Ca2GeP2 (Cmc21), (100) surface, 3.8 Å film by HSE06 => electron affinity (EA) 1.72 eV
PdNi7GeSi7 (Pm), neutral vacant Si site (Va_Si) (site 3 of 7), 32-atom cell by HSE06 => near-Fermi-level density of states (DOS, window half-width ≈ 0.4 eV) 0.221 states/eV per atom
Sc4BiSb2 (I-42d), neutral vacant Sb site (Va_Sb), 28-atom cell by r2SCAN => mean outward displacement of first-shell atoms from the defect site 0.030 Å, largest displacement of a host atom 0.127 Å
Sc6AlGaO (F-43m) by r2SCAN => enthalpy of formation -1.02 eV/atom
Cu2In3Ga (P-4m2), neutral O at an interstitial site (O_i), 24-atom cell by r2SCAN => near-Fermi-level density of states (DOS, window half-width ≈ 0.4 eV) 0.309 states/eV per atom
YRhH6 (R-3m), Er substituting for Y, 1 in 4 by PBEsol => lattice parameter along the a axis 4.381 Å, cell parameter along the c axis 11.37 Å, avg. dopant–NN distance (12 neighbors) 2.397 Å, relative variation of the volume per atom -0.143 %
MgZnO2 (Pmma) by r2SCAN+D4 => calculated E_g^dir 3.506 eV [experiment: MgZnO2 (alloy, P63mc): band gap 4.5 eV (film)]
BaZnPb (P63/mmc), Cu substituting for Zn, 1 in 8 by r2SCAN => lattice parameter along the a axis 4.765 Å, cell parameter along the c axis 9.976 Å, avg. dopant–NN distance (3 neighbors) 2.706 Å, relative variation of the volume per atom -1.177 %
Mg2SiGeO6 (C2/m) by r2SCAN => calculated electronic band gap 4.52 eV
HfZrS2Te2, Bi substituting for Te (next to 2 Hf and 1 Zr) in a sheet, 8.33% Bi by HSE06 (remark: doubtful) => E_vac − E_F 5.17 eV
MgFeRh4Al2 (P4/mmm), Ga incorporated on the Al sublattice (Ga_Al) (site 1 of 2), 1 in 8 by PBEsol => substitution energy 0.63 eV
(100) UCoP2 surface (P4/nmm), 5.5 Å film by PBEsol => E_vac − E_F 3.75 eV